{"compound": "B1 ScS", "system": "biaxially strained by +4.5% in the (111) plane", "method": "PET-OMat-S (machine-learned potential)", "remark": "without LO-TO splitting", "maximum zone-center phonon frequency (no LO-TO splitting) [cm^-1]": 282}
{"compound": "In4Ni3Pt", "space_group": "R3", "method": "MACE-MPA-0 (machine-learned potential)", "remark": "without LO-TO splitting", "maximum zone-center phonon frequency (no LO-TO splitting) [cm^-1]": 184}
{"compound": "ordered PtGe0.25Si0.75", "space_group": "Pm", "method": "MACE-MPA-0 (machine-learned potential)", "remark": "without LO-TO splitting", "maximum zone-center phonon frequency (no LO-TO splitting) [cm^-1]": 364}
{"compound": "ordered NaCl0.75Br0.25", "space_group": "I4/mmm", "method": "GGA-PBE", "remark": "without LO-TO splitting", "maximum zone-center phonon frequency (no LO-TO splitting) [cm^-1]": 182}
{"compound": "wurtzite GaAs", "system": "biaxially strained by -0.75% in the (0001) plane", "method": "Tersoff (force field)", "remark": "without LO-TO splitting", "maximum zone-center phonon frequency (no LO-TO splitting) [cm^-1]": 354, "experiment": "GaAs (P63mc): highest zone-centre phonon = 267 cm⁻¹ (nanostructure, Raman scattering at room temperature)"}
{"compound": "Ca4AsBiO", "space_group": "I4mm", "method": "DFT-LDA", "remark": "without LO-TO splitting", "maximum zone-center phonon frequency (no LO-TO splitting) [cm^-1]": 399}
{"compound": "Ge6S5Se", "space_group": "P2/m", "method": "SevenNet-0 (machine-learned potential)", "remark": "without LO-TO splitting", "maximum zone-center phonon frequency (no LO-TO splitting) [cm^-1]": 212}
{"compound": "HgTe", "space_group": "P3221", "method": "rev-vdW-DF2", "remark": "without LO-TO splitting", "maximum zone-center phonon frequency (no LO-TO splitting) [cm^-1]": 159, "experiment": "HgTe (zinc blende, F-43m): highest zone-centre phonon = 116 cm⁻¹ (film, 1.5 K, resonant Raman scattering)"}
{"compound": "elpasolite LaLiCs2Cl6", "space_group": "Fm-3m", "system": "strained +0.75% in shear between [001] and [110]", "method": "r²SCAN", "remark": "without LO-TO splitting", "maximum zone-center phonon frequency (no LO-TO splitting) [cm^-1]": 275}
{"compound": "GaAlP2", "space_group": "Pmc21", "method": "GGA-PBEsol", "remark": "without LO-TO splitting", "maximum zone-center phonon frequency (no LO-TO splitting) [cm^-1]": 434}
{"compound": "Ga6Al2NP7", "space_group": "Pm", "method": "GFN1-xTB (tight binding)", "remark": "without LO-TO splitting", "maximum zone-center phonon frequency (no LO-TO splitting) [cm^-1]": 407}
{"compound": "InCuSSe", "space_group": "Pmm2", "system": "[100] axis strained uniaxially by -1.5%", "method": "GGA-PBEsol", "remark": "without LO-TO splitting", "maximum zone-center phonon frequency (no LO-TO splitting) [cm^-1]": 287}